Crystal, Symmetry, System, experiment, Method, Remark, Result
tetragonal magnesium difluoride, -, "(001) surface plane, 10.7-Å-thick slab", bulk MgF2 (P42/mnm): band gap 12.4 eV (reflectance), rVV10, -, computed electronic band gap 5.81 eV
ordered Si0.875Ge0.125, "P-43m, no. 215", -, -, DFT-HSE06, -, computed widest DOS gap near the Fermi level EF 0.993 eV; computed E_LUMO − E_HOMO 0.993 eV
alpha-cristobalite silicon(IV) oxide, -, "neutral O monovacancy (V(O)), 24-atom supercell, Si-rich conditions", -, DFT-PBE, -, energy of formation 0.85 eV
InGaS2, R3m, -, -, PBE+D3(BJ), -, single-crystal elastic constant C13 12.28 GPa; single-crystal elastic constant C33 38.05 GPa; single-crystal elastic constant C44 10.38 GPa; Hill-averaged Poisson ratio 0.255
CuMgSrSb2, "P3m1, no. 156", "substitutional Ge on the Sb site (Ge(Sb)) (next to 1 Cu and 3 Mg), 1 out of 12", -, DFT-PBEsol, -, lattice parameter a 4.415 Å; c lattice constant 7.855 Å; average distance from the dopant site to its 4 nearest neighbors 2.585 Å; ΔV_atom/V_atom -1.174 %
hexagonal lanthanum(III) oxide, "P-3m1, no. 164", "substitutional Cl on the O site (Cl(O)) (4-fold site), 1 out of 18", -, DFT-PBE, -, energy of substitution 4.60 eV
GeBiSbTe4, -, 2D slab, -, HSE06@PBE, -, computed electronic band gap 1.26 eV
Pt4SSe6Te, "P3m1, no. 156", "substitutional As on the Se site (As(Se)) (site 3 of 6), 1 out of 24", -, PET-OMat-S (machine-learned potential), doubtful: it includes the strain energy of another functional's geometry, energy of substitution 0.23 eV
ordered Hf0.5Zr0.5Si2, "Pmma, no. 51", "(100) surface plane, 3.7-Å-thick slab", -, DFT-PBE, -, electronic density of states near the Fermi level (within about 0.2 eV) 0.602 states/eV per atom
SrCdSbF, P4/nmm, "(100) surface, 4.4 Å film", -, DFT-PBEsol, -, surface energy 0.54 J/m²
CuAl2-type RhZr2, -, "substitutional Au on the Rh site (Au(Rh)), 1 out of 8", -, DFT (LDA), -, electronic density of states near the Fermi level (within about 0.4 eV) 1.256 states/eV per atom
Zn2TeS, P-4m2, -, -, Stillinger-Weber (force field), -, mean atomic volume 24.2 Å^3/atom
α-quartz GeO2, P3221, "(0001) surface, 5.7 Å film", -, DFT-PBEsol, -, mean nearest-neighbour distance 1.721 Å; extent of the slab's atomic coordinates along the surface normal 4.819 Å; minimum atomic pair distance r_min 1.656 Å
rock-salt BaTe, Fm-3m, -, -, HSE06@PBE, -, computed widest DOS gap near the Fermi level EF 2.256 eV; computed E_LUMO − E_HOMO 2.256 eV
A15 Ta3Au, Pm-3n, -, -, DFT-PBEsol, doubtful, electronic density of states near the Fermi level (within about 0.4 eV) 1.083 states/eV per atom
Al3Cu2Ni, "P-3m1, no. 164", -, -, DFT-PBEsol, -, lattice parameter a 4.132 Å; c lattice constant 5.066 Å; mass per unit volume 5.912 g cm⁻³; mean nearest-neighbour distance 2.507 Å; minimum atomic pair distance r_min 2.497 Å
ordered InP0.75Sb0.25, "P-43m, no. 215", -, -, DFT-r2SCAN, -, CBM effective mass 0.04 mₑ
hcp rhenium, -, -, -, WC, -, electronic density of states near the Fermi level (within about 0.2 eV) 0.809 states/eV per atom
rutile TiO2, P42/mnm, "Ta substituting for Ti, under -1% of biaxial strain in the (001) plane, 25% Ta", -, DFT (LDA), doubtful, net μ_spin per cell 0.274 Bohr magnetons; largest on-site spin moment 0.071 Bohr magnetons
TiZrNO, "R3m, no. 160", "neutral Zr monovacancy (V(Zr)), 28-atom host supercell", -, DFT-PBEsol, -, electronic density of states near the Fermi level (within about 0.4 eV) 0.383 states/eV per atom
Ga2InAs3, "Cmc2_1, no. 36", "(010) surface plane, 7.1-Å-thick slab", -, HSE06@PBE, -, E_vac − E_CBM 3.61 eV
Ga3N2P, P3m1, -, -, LAK, -, electronic density of states near the Fermi level (within about 0.4 eV) 0.034 states/eV per atom
NiPdGe2, -, "thin (100)-oriented layer, approximately 9 Å thick, indexed in the unit cell of the ordered structure", -, DFT-PBE, -, E_vac − EF 4.39 eV
Sn3Se2S4, "P-1, no. 2", "2D slab, 2 layers thick", -, PBEsol+D3, doubtful, directionally averaged hole effective mass (harmonic mean) 0.449 mₑ
Al2LaGe2, "P-3m1, no. 164", "(11-20) surface plane, 6.5-Å-thick slab", -, DFT-PBE, -, mean nearest-neighbour distance 2.663 Å; extent of the slab's atomic coordinates along the surface normal 4.656 Å; minimum atomic pair distance r_min 2.548 Å
W12PS11Se12, -, 2D slab, -, DFT-PBEsol, doubtful, VBM depth below vacuum 5.10 eV
Ti2MnCo, Fm-3m, "W substituting for Ti, 1 in 16", -, DFT-PBE, doubtful, net μ_spin per cell 2.252 Bohr magnetons
HgCdTeSe, "R3m, no. 160", -, -, DFT-PBEsol, -, mean atomic volume 31.5 Å^3/atom
ordered Sr0.75Ca0.25Si2, "R32, no. 155", "neutral interstitial Si (Si(i)), 24-atom supercell, referenced to the pure elements", -, DFT-r2SCAN, -, energy of formation 2.50 eV
Sc2In3AlN6, P2/m, -, -, PET-OMat-S+D3(BJ) (machine-learned potential), -, polycrystalline shear wave velocity 4.109 km s⁻¹; elastic-constant Debye temperature TD 600.9 K
In5AlN2As3Sb, "P1, no. 1", -, -, PET-MAD-S 1.6 (machine-learned potential), -, B0 71 GPa
CsHF2, -, "(100) film, about 9 Å thick (on the ordered crystal's own axes)", -, DFT-HSE06, -, VBM depth below vacuum 9.05 eV